Simulation summary

[r²SCAN+rVV10] MgAl2Se2S2 in R-3m, rhombohedral, (0001) face: E_surf = 0.1 J/m^2
[PBEsol] La3Co in Pnma, orthorhombic: bulk modulus B = 39 GPa
[r²SCAN] BaCdP in C2/m, monoclinic: bulk modulus B = 45 GPa
[r²SCAN] EuMgPd in Pnma, orthorhombic, He_i center: He–host binding energy for a single guest atom = -1.35 eV, effective volume of one added helium atom = 7.7 Å^3, Δμ_tot of the cell upon incorporation of a single He atom = 0.04 μB
[a hydrogen-like model (on r²SCAN's band mass)] BaTa6O16 in Amm2, orthorhombic, La_Ba center (remark: a hydrogen-like estimate): position of the defect's donor level below E_CBM = 0.00 eV, depth of the deepest CTL from the closest band edge = 0.00 eV
[r²SCAN+rVV10] SrTeO4 in P21/c: formation energy from the elements = -2.0 eV/atom
[r²SCAN+U+rVV10] calcite-type FeBO3 in R-3c: ρ_calc = 4.26 g/cm³, ΔE vs. competing phases = -24 meV/atom [expt.: density = 4.28 g/cm³ (trigonal, 298 K, X-ray density)]
[r²SCAN+rVV10] CsNaTe in P4/nmm, tetragonal: shear modulus of elasticity = 7 GPa, modulus of elasticity = 20 GPa
[the study of a defect (r²SCAN, against HSE06's band edges)] ordered Hg0.25Zn0.75S in Pmn2_1, orthorhombic, Sb_S center: E_form (mid-gap Fermi level, growth conditions favoring the defect) = 2.48 eV
[an optimally tuned hybrid (PBE-based, with a spin-orbit correction)] Ba2Ta2O7 in Cmcm, orthorhombic: excess of the minimum direct energy gap over Eg as predicted by the optimally tuned hybrid = 0.00 eV
[the study of a defect (r²SCAN, against HSE06's band edges, with one trapped carrier's self-interaction removed)] InP, Na_In center: E_form (mid-gap Fermi level, growth conditions favoring the defect) = 2.42 eV
[r²SCAN+rVV10] Pd2AuTe6 in P-31m, trigonal: magnetic moment per atom = 0.0 μB/atom
[DD-RSH-CAM with spin-orbit coupling] ScSbTe3 in Pnma: theoretical DD-RSH-CAM Eg(min. direct) − Eg(fundamental) = 0.03 eV
[r²SCAN+rVV10] Cs2ZrTe3O12 in R-3m, rhombohedral: mean atomic volume = 15 Å3/atom
[r²SCAN+rVV10] YZr4N4 in I4/m, tetragonal, (100) face: work function Φ = 2.8 eV
[r²SCAN] SrBiZr7O16 in P1, triclinic: shear modulus of elasticity = 76 GPa, modulus of elasticity = 199 GPa
[r²SCAN+rVV10] Mg2Al2Se5 in P-3m1, (0001) surface: VBM depth below vacuum = 5.2 eV
[the study of a defect in DD-RSH-CAM (with r²SCAN's lattice and size correction)] ordered BeGe0.5Si0.5N2 in I-4, tetragonal, V_Si center: donor ionisation energy EC − ED calculated with DD-RSH-CAM = 2.83 eV, defect acceptor level above the VBM (DD-RSH-CAM) = 2.80 eV, depth of the deepest CTL from the closest band edge (DD-RSH-CAM functional) = 2.76 eV
[r²SCAN] BaSeO4 in I4_1/a, tetragonal: mean atomic volume = 16 Å3/atom [expt.: BaSeO4 (Pnma): volume = 15.63 Å³/atom (293 K, diffraction)]
[r²SCAN] Ca9Pb3O2 in P-3m1, trigonal: ρ_calc = 4.75 g/cm³, ΔE vs. competing phases = 19 meV/atom, cohesive energy per atom = 3.74 eV/atom
[r²SCAN+rVV10] Zr2SnO2 in I4/mmm, tetragonal: crystal elongation from the Wulff construction = 1, Wulff shape flatness = 1.05, percentage area of the main crystallographic form in the equilibrium habit = 33 %, Wulff-averaged surface energy = 1.335 J/m^2, ΔEf (5 nm particle) = -2.241 eV/atom, sphericity (Wulff construction) = 0.95
[r²SCAN] Cu4AuZn in P2_1/m, monoclinic: formation energy from the elements = -0.1 eV/atom
[r²SCAN] Sr2RhO4 in I4_1/acd, tetragonal: ρ_calc = 5.93 g/cm³, ΔE vs. competing phases = -18 meV/atom, cohesive energy per atom = 5.12 eV/atom, Fermi-level density of states = 0.37 per eV per atom
[r²SCAN] Pd7InGe2 in I4/mmm, tetragonal, (114) face: work function Φ = 4.7 eV